Calculated properties

## ordered GaTe0.5Se0.5 in P-6m2, uniaxially strained by +2% along [11-20], zero transverse strain
PET-OMAD-S+D3(BJ) (machine-learned potential) results
energy relative to the unstrained cell: 2.532 meV/atom
uniaxial stress, positive in tension: 1.561 GPa

## ordered W0.5Mo0.5Te2, freestanding sheet
GLLB-SC results
hole mass (harmonic mean over directions): 0.485 m_e

## MnPd2Sb in P4/mmm, (100)-layered antiferromagnetic order
AM05 results
density of states within about 0.4 eV of the Fermi level: 0.609 states/eV per atom
largest spin moment on one atom: 3.906 μB
lab value: MnPd2Sb (Fm-3m): ordered moment = 4.4 μB (for Mn, magnetic and neutron diffraction study)

## PbSi3C2Ge2 in Amm2
DFT (PBEsol) results
density of states within about 0.2 eV of the Fermi level: 0.255 states/eV per atom

## ordered Na0.5Li0.5NbO3 in R3, (0001) plane strained biaxially by -2.4%
GLLB-SC results
remark: doubtful
mean electron mass: 1.53 electron masses

## LiCuS2 in Pnnm, -3% biaxial strain in the (010) plane
HSE06 hybrid DFT results
calculated smallest direct gap: 1.775 eV

## rock-salt TaC in Fm-3m
DFT (PBE) results
bulk modulus: 326 GPa
lab value: bulk modulus = 330 GPa (298 K, isothermal)

## ordered Sn1.5Ge1.5N4 in Pm, (001) plane strained biaxially by -2.25%
DFT (PBEsol) results
energy relative to the unstrained cell: 8.577 meV/atom
mean in-plane stress, positive in tension: -4.299 GPa

## WSe2 in Pnma, cell parameters taken from WTe2
rVV10 results
mean distance to the nearest neighbour: 2.613 Å
mean distance from the Se site to its 3 nearest neighbours: 2.661 Å

## CoPtCu2 in Cmmm
EAM (force field) results
lowest optical phonon at the zone centre (negative if imaginary): 87.78 cm⁻¹

## ordered HgS0.5Se0.5 in P-4m2
DFT (PBEsol) results
energy of formation: -0.18 eV per atom

## Ta2Cu in P4/mmm
DFT (PBE) results
remark: without LO-TO splitting
top optical phonon: 232 cm⁻¹